Simulation summary

Task: estimate the r²SCAN+rVV10 result for Al2Te3 (Cc).
Answer: formation energy -0.5 eV per atom
Experimentally, Al2Te3 (phase not stated) has a formation enthalpy of -78 kcal/mol (298 K, combustion microbomb calorimetry).

Q: What does r²SCAN+rVV10 give for a (301) slab of BiGaTe (bismuth gallium telluride) (Pnma) (remark: perhaps lowered by a distortion)?
A: The surface energy is 0.6 J/m².

Q: What does r2SCAN give for Sc3AlO6 (scandium aluminum oxide) (R-3)?
A: The formation energy is -3.7 eV per atom.

Q: What does PBEsol give for a (130) slab of intermetallic Li6Au (Cmcm)?
A: The work function is 3.1 eV.

Q: What does r2SCAN give for the (111) surface of A15 Ta3Au (Pm-3n)?
A: The surface energy is 2.4 J/m².

Task: estimate the HSE06 result for CaHfN2 (calcium hafnium nitride) (R-3m).
Answer: lattice thermal conductivity in its best direction at 300 K by the Boltzmann equation in HSE06 17.64 W/(m K) and rise in the lattice thermal conductivity in HSE06 at 300 K with one isotope of each element 2.18 %

Q: What does HSE06 give for Cd2ZnS3 (cadmium zinc sulfide) (Imm2)?
A: The calculated band gap is 2.4 eV.

Task: estimate the r2SCAN result for the (310) surface of Tm3GaN (Pm-3m).
Answer: surface energy 1.5 J/m²

Q: What does r2SCAN give for the (110) surface of Ba2TiSnO6 (Fm-3m)?
A: The surface energy is 1.3 J/m².

Q: What does strained cells' stresses (r²SCAN+rVV10) give for RbAs (P212121)?
A: The longitudinal modulus, as AMSET was given it is 30 GPa.

Q: What does r²SCAN+U give for TiTaO4 (titanium tantalum oxide) (I4_1md)?
A: The formation energy is -3.2 eV per atom.

Task: estimate the r2SCAN result for NaCa3RuO6 (sodium calcium ruthenium oxide) (R-3c) (gap: HSE06, wavelength: 193, thickness: 500).
Answer: calculated Kane energy of the transition across the least direct gap 0.09 eV

Task: estimate the r2SCAN result for Tb2MgS4 (terbium magnesium sulfide) (Fd-3m).
Answer: bulk modulus 67 GPa

Q: What does r²SCAN+U give for spinel nickel orthogermanate?
A: The free path beyond which half of the heat is carried at 300 K by the Boltzmann equation in r2SCAN+U is 174.7 nm and the share of the heat-carrying phonons' scattering that is by four-phonon collisions at 300 K by the Boltzmann equation in r2SCAN+U is 3.0 %.

Q: What does r2SCAN give for YIr3P (yttrium iridium phosphide) (I4mm)?
A: The shear modulus is 83 GPa and the Young's modulus is 221 GPa.

Q: What does r2SCAN give for geikielite (MgTiO3) (R-3)?
A: The calculated band gap is 4.1 eV.
As measured, MgTiO3 (R-3) has a band gap of 3.7 eV (298 K).

Q: What does r²SCAN+rVV10 give for MgGa2Te4 (magnesium gallium telluride) (I-4) (temperature: 300)?
A: The lattice thermal conductivity along c at 300 K by the Boltzmann equation in r2SCAN is 5.06 W/(m K).

Q: What does r²SCAN+rVV10, for the best-conducting or the mean polarisation give for LiSc4O5 (lithium scandium oxide) (I4/m)?
A: The energy of the lowest plasmon for the best-conducting or the mean polarisation is 3.29 eV.

Q: What does HSE06+D3 give for HgGa4As4Se (R3m)?
A: The formation energy is -0.4 eV per atom.

Q: What does GW (G0W0@r²SCAN) give for beta-trisilicon tetranitride (P6_3/m)?
A: The calculated band gap is 6.8 eV.
As measured, Si3N4 (c (cubic), Fd-3m) has a band gap of 4.8 eV.

Task: estimate the HSEsol result for SrSn3O4 (strontium tin oxide) (P-62c).
Answer: calculated band gap 2.2 eV

Q: What does r²SCAN+rVV10 give for AgSn4Se5 (silver tin selenide) (I4/m)?
A: The shear modulus is 23 GPa and the Young's modulus is 60 GPa.

Q: What does linear response in PBEsol give for intermetallic Nd2Zn2Ga3 (Cmcm)?
A: The electron-phonon coupling λ is 0.42.

Task: estimate the Boltzmann equation in the hybrid HSE06 result for copper indium ditelluride (CuInTe2) (I-42d) (temperature: 300).
Answer: mean lattice thermal conductivity at 300 K by the Boltzmann equation in HSE06 6.87 W/(m K), lattice thermal conductivity in HSE06 at 300 K in the worst direction 6.80 W/(m K), ratio of the best direction's lattice thermal conductivity to the worst's at 300 K by the Boltzmann equation in HSE06 1.03, mean width of the phonons, as a share of their frequency, at 300 K by the Boltzmann equation in HSE06 1.41 % and share of the lattice thermal conductivity that is tunnelling between modes at 300 K by the Boltzmann equation in HSE06 1.66 %
As measured, it has a thermal conductivity of 4.4 W/(m K) (polycrystal, 98% dense, 300 K, absolute steady-state method).

Task: estimate the r²SCAN+U result for Tm2CuO4 (thulium copper oxide) (P2_1/c) (remark: without scattering by spins).
Answer: lattice thermal conductivity along a at 300 K by the Boltzmann equation in r2SCAN+U 7.98 W/(m K), lattice thermal conductivity along b at 300 K by the Boltzmann equation in r2SCAN+U 10.21 W/(m K), lattice thermal conductivity along c at 300 K by the Boltzmann equation in r2SCAN+U 10.70 W/(m K), lattice thermal conductivity in its best direction at 300 K by the Boltzmann equation in r2SCAN+U 10.75 W/(m K) and mean lattice thermal conductivity with one isotope of each element at 300 K by the Boltzmann equation in r2SCAN+U 9.64 W/(m K)

Task: estimate the G0W0@r²SCAN result for Rh3Sb (rhodium antimonide) (Pmmn) (start: r²SCAN).
Answer: lifetime of electrons at 2 eV by G0W0 4.4 fs, inelastic mean free path of electrons at 2 eV by G0W0 3.1 nm, lifetime of holes at 2 eV by G0W0 2.5 fs, inelastic mean free path of holes at 2 eV by G0W0 0.5 nm and inelastic mean free path of electrons at 5 eV by G0W0 1.5 nm

Q: What does r2SCAN give for a (010) slab of bismuth orthoniobate (BiNbO4) (Pnna)?
A: The ionization energy is 5.6 eV.

Task: estimate the r²SCAN, with independent particles result for CuAu-type NiPt.
Answer: film's extinction coefficient k at 365 nm 3.08 and film's refractive index n at 365 nm 1.62

Task: estimate the r2SCAN result for intermetallic La2Al3Sn (Pmm2).
Answer: volume 26 Å³ per atom

Task: estimate the r2SCAN result for Y5GeS4 (I4/m).
Answer: resistivity at 300 K of a square wire 8 nm wide in r2SCAN, with any correction for spin-orbit coupling 34.1 μΩ cm, Drude lifetime of the electrons at 300 K in r2SCAN, with any correction for spin-orbit coupling 8.9 fs, phonon-limited resistivity at 77 K by Ziman's formula in r2SCAN, with any correction for spin-orbit coupling 3.25 μΩ cm, plasma energy in r2SCAN, with any correction for spin-orbit coupling 4.99 eV, rise of the phonon-limited resistivity with temperature at 300 K in r2SCAN, with any correction for spin-orbit coupling 0.367 % per K and ratio of the highest to the lowest resistivity by direction 1.08

Task: estimate the r2SCAN result for intermetallic Er2Fe3Al (R-3m).
Answer: formation energy -0.2 eV per atom

Task: estimate the r2SCAN result for Zr2ZnN (zirconium zinc nitride) (Cmcm).
Answer: volume 16 Å³ per atom